First-principles data

formula & space group & system & theory & remark & result & lab value \\
\hline
zinc molybdate & P2/c & - & r2SCAN & - & unit-cell edge length a 4.685 angstrom; b 5.742 angstrom; lattice parameter c 4.879 angstrom; mass density 5.701 g cm⁻³; average nearest-neighbor distance 1.854 angstrom; β angle of the conventional unit cell 90.14 deg & a = 4.698, b = 5.738, c = 4.896 Å (single crystal, 293 K, single-crystal X-ray diffraction, on the paper's own axes); ZnMoO4 (P-1): density 4.34 g/cm³ \\
TaNbCSe$_2$ & - & 2D sheet, bilayer, 0° twist, Se atop Se & rev-vdW-DF2 & - & adhesion energy between the two layers 0.278 J/m^2 & - \\
Hf-V-Mo compound Hf$_8$VMo & P2$_1$/m & m/n superlattice, m = 2, n = 2 & PBEsol+DMFT & - & max. long-lived d moment (PM state) 1.858 μB; maximum instantaneous local moment of a d shell 2.500 μB & - \\
Sc2TaNbN4 & R3m & 2 + 2 superlattice & PET-MAD-S 1.6 (machine-learned potential) & - & ΔE$_f$ -1.81 eV atom⁻¹ & - \\
zirconium titanium gallium carbide (ZrTiGaC) & Pm & m/n superlattice, m = 2, n = 2 & PBEsol & - & atomic volume 15.0 Å³ per atom & - \\
Ta-Nb-V compound TaNbV$_4$ & F$\bar{4}$3m & - & WC & - & D(E) averaged from about 0.4 eV below to about 0.4 eV above E$_F$ 1.346 states/eV per atom & - \\
barium strontium oxide (BaSrO$_8$) & P2/m & m/n superlattice, m = 2, n = 2 & PBEsol & doubtful: the cells may differ in a second way, such as a distortion that only some of them made, so their differences needn't come from the stated change & mean bond length at the Sr site for 10-fold coordination 2.632 angstrom; mean bond length at the Ba site for 10-fold coordination 2.751 angstrom & - \\
Rh-In compound RhIn$_2$ & P4/mmm & - & HSE06 & - & calculated band gap E$_g$ 0.00 eV & - \\